Computed values

Calculations on ScIn3O6 (scandium indium oxide) (P-3m1) with mBJ yield a harmonic average of the effective mass of holes over crystal directions of 2.886 m₀.
Calculations on ordered Cd0.25Zn0.75Se0.5Te0.5 (Pm) with GW (G0W0@PBE) yield a calculated smallest direct gap of 1.296 eV.
With PBE+U, we obtain for AgHgVF6 (P-31c) a lattice parameter a of 5.823 Å and a c lattice constant of 9.342 Å.
With PBEsol, we obtain for the Fe-Co compound Fe5Co3 (Im-3m) ((001) plane strained biaxially by +1.6%, remaining dimensions unchanged) a magnetic moment of 2.30 μ_B/atom.
Calculations on a sheet of W3S4Se2 (+3% biaxial strain in its plane) with Stillinger-Weber (force field) yield a total energy per atom referenced to zero strain of 23.57 meV per atom and a mean in-plane stress (σ_xx + σ_yy)/2 (negative in compression) of 4.022 N/m.
With PBE0, we obtain for K2In2IClBr2 (P4mm) (on the lattice of Tl2In2IClBr2) a calculated smallest direct gap of 3.822 eV.
Calculations on Mn6AuAlC2 (P4/mmm) with MACE-MPA-0 (machine-learned potential) yield a cell volume per atom of 11.9 Å³/atom.
With PET-OMat-S (machine-learned potential), we obtain for CrRuO3 (chromium ruthenium oxide) (R3c) (remark: not the ground state) a modulus of rigidity (Hill average) of 64.12 GPa, a VRH-averaged elastic modulus E of 173.9 GPa, a Poisson's ratio (Hill) of 0.356, a longitudinal sound speed in the polycrystalline material of 6.759 km/s, a polycrystalline shear wave velocity of 3.193 km/s and a Debye temperature (elastic) of 486.7 K.
With PBE+D4, we obtain for ordered In0.5GaAl0.5O3 (R3) an effective mass of electrons of 0.23 m₀.
Calculations on ZrCoH3 (zirconium cobalt hydride) (Cmcm) (FM) with PBEsol (remark: doubtful: the k-mesh, or the interpolation on it, may be too coarse) yield a cell volume per atom of 7.6 Å³/atom.
With PBEsol, we obtain for KNiPS4 (P4_2/mnm) ((001) plane strained biaxially by +3%, remaining dimensions unchanged) an effective mass of electrons of 1.35 m₀.
With PBE+D3(BJ), we obtain for trigonal Te (P3221) (+1% uniaxial strain along [1-100], other dimensions held) (remark: doubtful) a mean distance to the closest neighbouring atom of 2.911 Å, a shortest Te nearest-neighbour distance of 2.910 Å and a distance from Te to its farthest first-shell neighbor of 2.913 Å.
With r2SCAN, we obtain for a sheet of GaSbSe3 a DOS within ~0.2 eV of E_F of 0.287 states/eV per atom.
Calculations on Li13Sn5 (P-3m1) (+1.6% uniaxial strain along [1-100]) with PBEsol yield a DOS within ~0.4 eV of E_F of 0.188 states/eV per atom, a total energy per atom referenced to zero strain of 0.879 meV per atom and a uniaxial tensile stress (negative in compression) of 0.936 GPa.
Calculations on CsCl-type PbSe with LDA yield a cell volume per atom of 24.5 Å³/atom. In the lab, PbSe (Fm-3m) shows a volume of 28.71 Å³/atom (diffraction).
With PBE, we obtain for Ga8PAs7 (Pm) a cell volume per atom of 23.3 Å³/atom.